With MS2, we obtain for Ba3TiAl2O9 [P-3m1] (remark: doubtful: it includes the strain energy of another functional's geometry) a formation energy per atom of -2.92 eV per atom. With GGA-PBEsol, we obtain for Lu$_5$Sc$_3$C$_6$ [#1] a formation energy per atom of -0.45 eV per atom. Calculations on CdI2 [P-3m1] with PET-MAD-S 1.6 (machine-learned potential) (remark: doubtful: it includes the strain energy of another functional's geometry) yield a formation energy per atom of -0.88 eV per atom. Measurements on CdI2 (hexagonal) find a formation enthalpy of -203.3 kJ/mol (298 K). With MACE-MPA-0 (machine-learned potential), we obtain for VRu2Ga [P42/mmc] a formation energy per atom of -0.39 eV per atom. With r2SCAN-L, we obtain for CaIrGa$_3$ [#107] (remark: doubtful: it includes the strain energy of another functional's geometry) a formation energy per atom of -0.53 eV per atom. Calculations on CoAl [P3m1] with r2SCAN+rVV10 (remark: doubtful: it includes the strain energy of another functional's geometry) yield a formation energy per atom of -0.09 eV per atom. As measured, CoAl (Pm-3m) has a formation enthalpy of -26 kcal/mol (298 K). Calculations on MgNi$_2$Al [#123] with GGA-PBEsol yield a formation energy per atom of -0.42 eV per atom. Calculations on IrCu [C2/m] with LDA (remark: doubtful: it includes the strain energy of another functional's geometry) yield a formation energy per atom of 0.20 eV per atom. With LDA, we obtain for HfCu2 [P6/mmm] (remark: doubtful: it includes the strain energy of another functional's geometry) a formation energy per atom of -0.15 eV per atom. Calculations on La$_3$Pd$_3$PtGa$_4$ [#44] with GGA-PBEsol yield a formation energy per atom of -0.83 eV per atom. Calculations on Ni$_2$GaP [#14] with r²SCAN yield a formation energy per atom of -0.48 eV per atom. With r2SCAN+D3(BJ), we obtain for Pt3TeSe3S2 [Cm] a formation energy per atom of -0.44 eV per atom. With r²SCAN, we obtain for Sc$_3$Pd$_2$ [#123] a formation energy per atom of -0.72 eV per atom. Calculations on Hf2ZrZnP [Cmc21] with HSE (remark: doubtful: it includes the strain energy of another functional's geometry) yield a formation energy per atom of -0.64 eV per atom. Calculations on Nb$_2$Ir$_2$GaBi [#122] with r²SCAN yield a formation energy per atom of -0.48 eV per atom. With SevenNet-l3i5 (machine-learned potential), we obtain for HfTeH$_2$ [#160] a formation energy per atom of -0.36 eV per atom. Calculations on Zn5SeTe4 [I-4] with TPSS (remark: doubtful: it includes the strain energy of another functional's geometry) yield a formation energy per atom of -0.45 eV per atom. Calculations on SBN50 [#10] with SevenNet-0 (machine-learned potential) yield a formation energy per atom of -2.79 eV per atom. Calculations on Ta$_5$W [#123] with HSE (remark: doubtful: it includes the strain energy of another functional's geometry) yield a formation energy per atom of -0.04 eV per atom. Calculations on an ultrathin sheet of DySBr [#59] (1 ML) with rVV10 yield a formation energy per atom of -2.09 eV per atom. With r²SCAN, we obtain for Sn$_5$CdTe$_5$Se [#8] a formation energy per atom of -0.31 eV per atom. With r²SCAN, we obtain for ordered Zr$_{0.4}$Ti$_{0.6}$O [#12] a formation energy per atom of -2.70 eV per atom. With r2SCAN+rVV10, we obtain for Ni$_2$CuAl [#139] a formation energy per atom of -0.38 eV per atom. Measurements on Ni2CuAl (alloy, Pm-3m) find a formation enthalpy of -155.6 kJ/mol (high-temperature direct reaction calorimetry). Calculations on Ba4In2O [I41/amd] with SevenNet-0 (machine-learned potential) (remark: doubtful: it relaxed to a cell whose proportions differ from the given one's by over 8%) yield a formation energy per atom of -1.03 eV per atom.